In the lab, CuBr (F-43m) shows a volume of 23.09 Å³/atom (diffraction). DFT-r2SCAN predicts that zincblende CuBr has a cell volume per atom of 22.6 Å³/atom.
WC gives Li2CuBi (Fm-3m) (at 16 GPa) a cell volume per atom of 13.4 Å³/atom.
PBE+D3(BJ) predicts that SnCO4 (Cc) has a computed band gap Eg of 1.71 eV.
PET-OMat-S (machine-learned potential) predicts that AuNi3 (Pmmm) (remark: without LO-TO splitting) has a highest-frequency Γ mode without LO–TO splitting of 251 cm^-1.
PBE+U gives Ba2LuNi3O7 (Pmmm) a maximum local spin moment of 1.680 Bohr magnetons.
DFT-PBE predicts that CdZn4Se5 (I-4m2) (under uniaxial strain of +1.6% in the [110] direction) has a length of lattice vector a of 4.133 Å, a lattice parameter c of 29.12 Å, a mass density of 5.136 g/cm3, a ⟨dNN⟩ of 2.512 Å, a shortest center-to-vertex distance in the Cd coordination polyhedron of 2.661 Å and a longest Cd–X distance (X = first-shell neighbor) of 2.661 Å.
rev-vdW-DF2 predicts that CdGeTe2 (I4/mcm) has a DOS(EF) of 0.431 states/eV per atom.
DFT-PBEsol gives a sheet of H2CdO2 (+2% biaxial strain in its plane) (remark: without LO-TO splitting) a highest-frequency Γ mode without LO–TO splitting of 3762 cm^-1.
DFT-PBE predicts that NaY2ScS4 (C2/m) has a shortest center-to-vertex distance in the Na coordination polyhedron of 2.755 Å and a longest Na–X distance (X = first-shell neighbor) of 2.788 Å.
LDA+U gives an isolated sheet of CrAsS4 (+2.25% in-plane biaxial strain) (remark: not the ground state) a net magnetization of 0.50 Bohr magnetons per atom.
DFT-PBE gives Pt7NiGe2Si6 (Pm) a computed band gap Eg of 0.00 eV.
PBE0 predicts that Sc4In3GaN8 (Pm) has a computed smallest valence-to-conduction band gap at the same k-point of 3.039 eV.
LAK predicts that simple cubic Sb (pressure: 2 GPa) (remark: doubtful) has an average DOS within approximately ±0.2 eV of the Fermi level of 0.460 states/eV per atom.
r²SCAN+rVV10 predicts that Be2RuPt (P4/mmm) (pressure: 6 GPa) has a cell volume per atom of 10.6 Å³/atom.
In the lab, ZnSe (P63mc) shows a band gap of 2.8 eV (wurtzite). GW (G0W0 from PBE) gives wurtzite ZnSe (P6_3mc) a computed band gap Eg of 2.41 eV.
In the lab, unstrained CsPbBr2Cl (alloy, Pnma) shows a band gap of 2.59 eV. DFT (LDA) predicts that CsPbBr2Cl (P4/mmm) ((110) plane strained biaxially by +2%) has a computed smallest valence-to-conduction band gap at the same k-point of 1.262 eV.
DFT-PBE predicts that Sn4S7Se (R3m) (remark: doubtful) has a static dielectric constant ε0 of 14.5.
HSE06@PBE predicts that GeSi2O6 (C2) (-2% uniaxial strain along [001]) has a computed smallest valence-to-conduction band gap at the same k-point of 6.685 eV.
DFT-PBEsol gives rocksalt VC (Fm-3m) (pressure: 20 GPa) (remark: without LO-TO splitting) a highest-frequency Γ mode without LO–TO splitting of 634 cm^-1.
MACE-MPA-0 (machine-learned potential) gives BeZnS2 (R3m) ((0001) plane strained biaxially by +3%) a cell volume per atom of 18.1 Å³/atom.
MACE-MPA-0+D3(BJ) (machine-learned potential) predicts that InGaPSb (P3m1) ((0001) plane strained biaxially by +1.2%) (remark: without LO-TO splitting) has a highest-frequency Γ mode without LO–TO splitting of 326 cm^-1.
MACE-MPA-0 (machine-learned potential) gives CoNiGeSi (Pm) a K0 of 165 GPa.
GFN1-xTB (tight binding) gives SnSi3C2Ge2 (R3m) a cell volume per atom of 16.6 Å³/atom.
SCAN gives InAlSb2 (R3m) ((0001) plane strained biaxially by +1.5%) a hole effective mass (harmonic mean over directions) of 0.072 m_0, an E(ε) − E(0) of 4.372 meV/atom and a mean in-plane stress (negative in compression) of 1.566 GPa.
DFT-PBEsol gives InGa2N3 (P3m1) ((0001) plane strained biaxially by +1%) a cell volume per atom of 12.9 Å³/atom.
DFT (LDA) predicts that Pb2ZrSnO6 (R3m) has a cell volume per atom of 13.8 Å³/atom.
DFT-PBE predicts that Hf3TiW8 (R3m) has a computed band gap Eg of 0.00 eV.
DFT-PBEsol predicts that HfTi3C3N (R3m) has a length of lattice vector a of 3.090 Å, a lattice parameter c of 30.03 Å, a mass density of 7.466 g/cm3, a ⟨dNN⟩ of 2.161 Å, a shortest center-to-vertex distance in the Hf coordination polyhedron of 2.207 Å and a longest Hf–X distance (X = first-shell neighbor) of 2.236 Å.
PW91 predicts that CaPbSe2 (P4/mmm) has a computed smallest valence-to-conduction band gap at the same k-point of 0.758 eV.
AM05 predicts that Cr2SbTe (P-6m2) has a computed band gap Eg of 0.00 eV.
DFT-r2SCAN gives ScRh5 (P6/mmm) (remark: doubtful: it includes the strain energy of another functional's geometry) a formation energy from the elements of -0.20 eV atom⁻¹.
DFT-PBE gives LiCaAlP2 (Pmmm) a longest Al–X distance (X = first-shell neighbor) of 2.449 Å.